First-principles data

We ran PET-OMat-S (machine-learned potential) on calcite calcium carbonate (+1.6% biaxial strain in the (0001) plane, other dimensions held) and found that its ΔE vs. the undeformed cell is 3.933 meV/atom and its average in-plane normal stress (+ tensile, − compressive) is 2.991 GPa.
When WNbC (space group R3m) (on the lattice of WMoC) is calculated with PBEsol, the basal-plane resistivity scaling figure of merit (ρ$_{0λ}$) is 7.146 10⁻¹⁶ Ω m² and the ρ × λ parallel to the c axis is 7.354 10⁻¹⁶ Ω m².
We ran RPBE on ZrTi3N4 (space group Pm-3m) (+2% uniaxial strain along [001]) and found that its DOS near E$_F$ (about ±0.2 eV) is 0.456 states/eV per atom, its ΔE vs. the undeformed cell is 4.713 meV/atom and its uniaxial stress (tension positive) is 7.171 GPa.
When GeBi$_2$Se$_2$Te$_2$ (space group Imm2) is calculated with PBEsol, the average volume per atom is 30.1 Å3/atom.
We ran PBE on PtCu (space group Cmmm) and found that its lattice parameter along the a axis is 2.766 Å, its lattice constant b is 4.635 Å, its c-axis length is 4.437 Å, its calculated density is 15.10 g/cm3, its ⟨d$_{NN}$⟩ is 2.614 Å and its minimum distance from Pt to any other atom is 2.614 Å. When PtCu (hongshiite, R-3m) is measured, the density is 15.63 g/cm³.
We ran r2SCAN+D3(BJ) on MoSTe (space group R3m) (-1% uniaxial strain along [1-100]) (remark: without LO-TO splitting) and found that its highest-frequency Γ mode without LO–TO splitting is 421 cm-1.
We ran r2SCAN on Ca$_4$BiAs (space group I4mm) and found that its lowest ω$_{opt}$(Γ) (< 0 if imaginary) is 72.35 cm-1.
When SiCO$_4$ (space group Cmmm) is calculated with r2SCAN+rVV10, the average volume per atom is 7.4 Å3/atom.
When Li$_2$PbHfSe$_4$ (space group Pmm2) is calculated with PET-OMat-S (machine-learned potential) (remark: without LO-TO splitting), the highest-frequency Γ mode without LO–TO splitting is 263 cm-1.
We ran PBEsol on NbZrTaS6 (space group P3m1) (remark: doubtful: it includes the strain energy of another functional's geometry) and found that its E$_f$ is -1.14 eV atom⁻¹.
When 1T-hafnium(IV) selenide (space group P$\bar{3}$m1) (-1.5% biaxial strain in the (0001) plane) is calculated with SevenNet-0+D3(BJ) (machine-learned potential) (remark: without LO-TO splitting), the highest-frequency Γ mode without LO–TO splitting is 213 cm-1.
When ZrMoTi$_2$O$_8$ (space group C222) is calculated with PBE, the E$_f$ is -2.78 eV atom⁻¹.
We ran PET-OMat-S+D3(BJ) (machine-learned potential) on In$_5$P$_2$As$_3$ (space group C2) and found that its average volume per atom is 27.3 Å3/atom.
We ran HSE06 on Ba$_2$ZrTiO$_6$ (space group Pmm2) (at 12 GPa) and found that its calculated band-gap energy is 3.87 eV. As measured, Ba2ZrTiO6 (alloy, Pm-3m) at ambient pressure has a band gap of 3.3 eV (diffuse reflectance).
When Ti$_2$CN (space group R$\bar{3}$m) (+1% biaxial strain in the (0001) plane) is calculated with PBEsol, the strain perpendicular to the (0001) plane is -0.584 %.
When Ti2NbVO8 (space group Immm) (-0.8% biaxial strain in the (010) plane) is calculated with PBEsol, the lattice parameter along the a axis is 5.849 Å, the lattice constant b is 6.546 Å, the c-axis length is 6.536 Å, the calculated density is 4.878 g/cm3, the ⟨d$_{NN}$⟩ is 1.947 Å and the minimum first-shell distance around Ti is 1.932 Å.
We ran LDA on Nb$_8$C$_5$N (space group Cmmm) (-1% biaxial strain in the (010) plane) and found that its DOS near E$_F$ (about ±0.4 eV) is 0.416 states/eV per atom, its ΔE vs. the undeformed cell is 5.321 meV/atom and its average in-plane normal stress (+ tensile, − compressive) is -6.861 GPa.
When Mn$_2$PI (space group P3m1) is calculated with PET-OMat-S (machine-learned potential) (remark: not the ground state; doubtful: it relaxed to a cell whose proportions differ from the given one's by over 8%), the B$_0$ is 18 GPa.
When Hf$_2$ZrTi$_2$N$_5$ (space group I4/mmm) is calculated with PBEsol, the lattice parameter along the a axis is 3.121 Å, the c-axis length is 22.06 Å, the calculated density is 9.487 g/cm3, the ⟨d$_{NN}$⟩ is 2.171 Å, the minimum first-shell distance around N is 2.134 Å and the longest N bond length in the first coordination shell is 2.303 Å.
We ran LDA on WMoTe$_4$ (space group P$\bar{6}$m2) (-1.5% biaxial strain in the (0001) plane) and found that its calculated smallest direct gap is 1.035 eV.
When CdZn$_4$O$_5$ (space group I$\bar{4}$m2) is calculated with HSEsol, the calculated smallest direct gap is 1.764 eV.
We ran optB88-vdW on Mg$_5$ZnO$_6$ (space group Cmmm) (at 2.5 GPa) and found that its calculated band-gap energy is 2.76 eV.
When SnMoSe4 (space group P2/m) is calculated with PBE, the DOS near E$_F$ (about ±0.2 eV) is 0.540 states/eV per atom.
We ran PBE on Hg2CdSeTe2 (space group Imm2) and found that its average volume per atom is 34.5 Å3/atom.